Simulation summary

| compound | space group | case | expt. | functional | remark | result |
|---|---|---|---|---|---|---|
| tetragonal NbIr<sub>4</sub> | I4/m, #87 | - | - | HISS | - | computed band gap E<sub>g</sub> 0.00 eV |
| trigonal LaYO<sub>3</sub> (lanthanum yttriate) | P3m1, #156 | biaxially strained by -2.25% in the (0001) plane | - | DFT-PBEsol | - | average volume per atom 14.3 Å3/atom |
| tetragonal IrRh<sub>3</sub> | P4/mmm, #123 | - | - | DFT (LDA) | - | average DOS within approximately ±0.2 eV of the Fermi level 1.181 states/eV per atom; mean Fermi velocity ⟨v<sub>F</sub>⟩ 4.928 10⁵ m/s |
| InGa2PAs2 | I-4m2 | - | - | PET-OMat-S (machine-learned potential) | - | average volume per atom 24.6 Å3/atom |
| Ag2CO3 | P21/m | - | volume 12.57 Å³/atom (diffraction) | PET-OMat-S+D3(BJ) (machine-learned potential) | - | average volume per atom 12.5 Å3/atom |
| triclinic AsF<sub>4</sub> | P1, #1 | 4.5 GPa | - | DD-r2SCANH+SOC | - | computed band gap E<sub>g</sub> 8.35 eV |
| tetragonal RbNa<sub>2</sub>BN<sub>2</sub> | I4/mmm, #139 | lattice fixed to that of KNa<sub>2</sub>BN<sub>2</sub> | - | DFT-HSE06 | - | computed band gap E<sub>g</sub> 3.51 eV |
| BeCd3S2Te2 | Cm | - | - | DFT-PBEsol | - | conduction-band effective mass 0.12 m₀ |
| trigonal CdHgZn<sub>4</sub>Se<sub>6</sub> | P3m1, #156 | - | - | PET-OMat-S+D3(BJ) (machine-learned potential) | without LO-TO splitting | highest-frequency Γ mode without LO–TO splitting 234 cm^-1 |
| AlGaSe5 | I-4 | - | - | TM | - | computed direct band gap 1.953 eV |
| wurtzite carborundum | - | uniaxially strained by +1% along [11-20], zero transverse strain | - | PET-MAD-S 1.6 (machine-learned potential) | - | strain energy E<sub>s</sub> 1.439 meV atom⁻¹; stress along the uniaxial loading direction (positive for tension) 4.471 GPa |
| MoNi4 | I4/m | +1.5% biaxial strain in the (001) plane | - | SevenNet-0 (machine-learned potential) | - | strain energy E<sub>s</sub> 2.055 meV atom⁻¹; mean in-plane stress σ<sub>∥</sub> (positive = tensile) 1.797 GPa |
| tetragonal Sr<sub>2</sub>IrAgC | P4/mmm, #123 | - | - | MACE-MPA-0 (machine-learned potential) | - | lowest Γ-point phonon frequency excluding acoustic modes (imaginary reported as negative) 37.22 cm^-1 |
| AlNbO4 | I41md | +0.75% shear strain between [001] and [100] | - | MACE-MPA-0 (machine-learned potential) | without LO-TO splitting | highest-frequency Γ mode without LO–TO splitting 809 cm^-1 |
| Ti2InN | R3m | - | - | DFT-r2SCAN | - | average volume per atom 14.3 Å3/atom |
| monoclinic ordered GaInTe<sub>2.5</sub>Se<sub>0.5</sub> | Cm, #8 | - | - | HSE06+D3(BJ) | - | average volume per atom 29.2 Å3/atom |
| monoclinic InSbTe<sub>2</sub> | Cm, #8 | - | - | DFT-PBEsol | - | Γ-point frequency of the computational cell's topmost phonon branch 144.2 cm^-1 |
| Sc2Zn4AlGa3 | C222 | - | - | DFT-HSE06 | - | computed band gap E<sub>g</sub> 0.00 eV |
| hexagonal close-packed elemental lithium | - | - | volume 21.34 Å³/atom (78 K, diffraction) | DFT-PBEsol | - | average volume per atom 20.1 Å3/atom |
| HfZr2Ni | P4/mmm | - | - | DFT-r2SCAN | without LO-TO splitting | highest-frequency Γ mode without LO–TO splitting 182 cm^-1 |
| triclinic NaICl | P1, #1 | - | - | DFT-PBEsol | - | computed band gap E<sub>g</sub> 1.62 eV |
| hexagonal LiTaSe<sub>2</sub> | P-6m2, #187 | - | - | DFT-HSE06 | doubtful: it includes the strain energy of another functional's geometry | heat of formation -1.08 eV per atom |
| rhombohedral KSnP | R3m, #160 | - | - | GW (G0W0@PBE) | - | computed direct band gap 1.456 eV |
| tetragonal LiCd<sub>2</sub>GaS<sub>4</sub> | I-42m, #121 | biaxially strained by +1.5% in the (001) plane | - | DFT-PBEsol | - | average volume per atom 22.4 Å3/atom |
| triclinic CaIn<sub>2</sub>PbI<sub>3</sub>Br<sub>3</sub> | P1, #1 | - | - | DFT (LDA) | doubtful: it relaxed to a cell whose proportions differ from the given one's by over 8% | orientationally averaged effective hole mass (harmonic average) 0.970 m₀ |
| monoclinic CaCu<sub>2</sub>Sn<sub>2</sub> | C2/m, #12 | - | - | PET-MAD-S 1.6 (machine-learned potential) | - | heat of formation -0.34 eV per atom |
| tetragonal KLiWO<sub>4</sub> (potassium lithium tungstate) | I-4, #82 | - | - | DFT-PBEsol | - | bulk modulus K 20 GPa |
| hexagonal HfGe | P6<sub>3</sub>/mmc, #194 | input structure: wurtzite (B4) | - | MS2 | - | heat of formation -0.18 eV per atom |
| cubic VPtGa | F-43m, #216 | - | - | DFT-r2SCAN | - | orientationally averaged effective hole mass (harmonic average) 0.395 m₀; G<sub>Hill</sub> 60.22 GPa; Hill-averaged Young's modulus 162.1 GPa; elastic stiffness c11 229.6 GPa; elastic stiffness c12 148.3 GPa |
| rhombohedral CaGeF<sub>6</sub> | R-3, #148 | - | - | DFT-HSE06 | without LO-TO splitting | highest-frequency Γ mode without LO–TO splitting 666 cm^-1 |
| orthorhombic La<sub>2</sub>Al<sub>2</sub>O<sub>2</sub>Se<sub>3</sub>S | Pmc2<sub>1</sub>, #26 | - | - | r2SCAN+D3(BJ) | - | heat of formation -2.47 eV per atom |
| rhombohedral ordered PbGe<sub>0.6</sub>Si<sub>0.4</sub> | R3m, #160 | - | - | DFT-r2SCAN | - | heat of formation 0.26 eV per atom |